{"formula": "Ba₂SrInO", "sg": "No. 123", "xc": "DFT-PBEsol", "remark": "without LO-TO splitting", "ω_max(Γ) [cm⁻¹]": 216}
{"formula": "LaIrSbO₆", "sg": "No. 149", "case": "(0001) biaxial strain, ε = -3%", "xc": "DFT-r2SCAN", "a [Å]": 5.145, "unit-cell parameter c [Å]": 5.366, "ρ [g cm⁻³]": 7.410, "⟨d_NN⟩ [Å]": 2.037, "shortest Sb–neighbor distance in the first coordination shell [Å]": 1.987, "longest Sb–X distance (X = first-shell neighbor) [Å]": 1.987}
{"formula": "LaRu₂FeO₆", "sg": "No. 146", "case": "(0001) biaxial strain, ε = -1.2%", "xc": "DFT-r2SCAN", "DOS near E_F (about ±0.2 eV) [states/eV per atom]": 0.400, "near-E_F spin polarization [%]": -99.27, "largest atomic spin magnetic moment [μB]": 3.926, "energy relative to the unstrained structure [meV/atom]": 2.445, "mean in-plane stress (negative in compression) [GPa]": -2.728}
{"formula": "Nb₂SbO₇F", "sg": "No. 65", "case": "(001) biaxial strain, ε = -1.5%", "xc": "DFT-HSE06", "longest F–X distance (X = first-shell neighbor) [Å]": 2.061, "strain perpendicular to the (001) plane [%]": 0.235}
{"formula": "Li₅PTe", "sg": "No. 123", "case": "constrained to the Li₅PSe lattice", "xc": "DFT-PBEsol", "C13 [GPa]": 40.69, "C33 [GPa]": 88.08, "C44 [GPa]": 58.11, "polycrystalline Poisson's ratio ν (Hill average)": 0.223, "polycrystalline P-wave velocity [km/s]": 5.824, "isotropic aggregate V_S [km/s]": 3.479}
{"formula": "Pt₂Au", "sg": "No. 227", "xc": "DFT-HSE06", "DOS near E_F (about ±0.2 eV) [states/eV per atom]": 0.355}
{"formula": "AlSb", "sg": "No. 166", "case": "under 4 GPa", "measured": "AlSb (F-43m) at ambient pressure: volume = 28.86 Å³/atom (diffraction)", "xc": "LDA+SOC", "atomic volume [A^3/atom]": 20.9}
{"formula": "Al₂AsSb", "sg": "No. 39", "xc": "DFT-PBEsol", "atomic volume [A^3/atom]": 25.9}
{"formula": "CsCl-type TiRu", "xc": "mBEEF", "DOS near E_F (about ±0.2 eV) [states/eV per atom]": 0.227, "⟨v_F⟩ [10⁵ m/s]": 6.927}
{"formula": "FePt3Ni12", "sg": "P4/mmm", "case": "at 8 GPa", "xc": "MGGAC", "magnetic moment per atom [Bohr magnetons per atom]": 0.82}
{"formula": "SnSeTe", "sg": "P-3m1", "xc": "r²SCAN+D3(BJ)", "heat of formation [eV atom⁻¹]": -0.08}
{"formula": "Ba₄SnGe₃O₁₂", "sg": "No. 1", "xc": "DFT-PBEsol", "CBM effective mass [m_0]": 0.52}
{"formula": "PtCuF₄", "sg": "No. 71", "case": "uniaxial strain ε = +3% along [100]", "xc": "DFT-r2SCAN", "DOS near E_F (about ±0.2 eV) [states/eV per atom]": 0.267, "near-E_F spin polarization [%]": -79.12, "largest atomic spin magnetic moment [μB]": 0.595, "energy relative to the unstrained structure [meV/atom]": 1.618, "uniaxial stress σ (positive in tension) [GPa]": 1.379}
{"formula": "SrGe₄Se₄S", "sg": "No. 71", "xc": "DFT-r2SCAN", "remark": "doubtful", "directionally averaged hole effective mass (harmonic mean) [m_0]": 0.108}
{"formula": "CsTlF₂", "sg": "No. 38", "xc": "PET-MAD-S 1.6 (machine-learned potential)", "remark": "without LO-TO splitting", "ω_max(Γ) [cm⁻¹]": 254}
{"formula": "MnFe₆Pt", "sg": "No. 25", "xc": "PET-OMat-S (machine-learned potential)", "Voigt–Reuss–Hill shear modulus [GPa]": 70.37, "VRH Young's modulus [GPa]": 174.3, "polycrystalline Poisson's ratio ν (Hill average)": 0.239, "polycrystalline P-wave velocity [km/s]": 4.544, "isotropic aggregate V_S [km/s]": 2.663, "Debye temperature Θ_D from the average sound velocity [K]": 381.4}
{"formula": "beta-SnS", "sg": "No. 63", "case": "(001) biaxial strain, ε = +3%", "xc": "DFT-PBEsol", "energy relative to the unstrained structure [meV/atom]": 8.480, "mean in-plane stress (negative in compression) [GPa]": 1.883}
{"formula": "PbGeSeO₆", "sg": "No. 149", "case": "+1.5% strain along the [0001] axis, no transverse cell relaxation", "xc": "DFT-r2SCAN", "energy relative to the unstrained structure [meV/atom]": 0.983, "uniaxial stress σ (positive in tension) [GPa]": 2.157}
{"formula": "Y2FeCoGe4", "sg": "C2", "case": "+2.25% biaxial strain in the (001) plane", "xc": "DFT-r2SCAN", "DOS near E_F (about ±0.4 eV) [states/eV per atom]": 0.674, "energy relative to the unstrained structure [meV/atom]": 8.401, "mean in-plane stress (negative in compression) [GPa]": 3.480}
{"formula": "Ga₃PAs₂", "sg": "No. 119", "xc": "DFT-PBEsol", "bulk modulus B [GPa]": 74}
{"formula": "FeCr₂Te₄", "sg": "No. 12", "xc": "rMS-RPBEl", "magnetic moment per atom [Bohr magnetons per atom]": 1.19}
{"formula": "Li5Co2S4Br", "sg": "Imm2", "xc": "PET-OMat-S (machine-learned potential)", "minimum optical phonon frequency ω_min at the Γ point (imaginary modes negative) [cm⁻¹]": 56.64}
{"formula": "ZrNi₇", "sg": "No. 187", "case": "constrained to the TaNi₇ lattice", "xc": "SCAN+rVV10", "calculated band gap [eV]": 0.00}
{"formula": "Ag₂BaNb₂O₇", "sg": "No. 139", "xc": "r²SCANh", "calculated minimum direct energy gap [eV]": 2.612}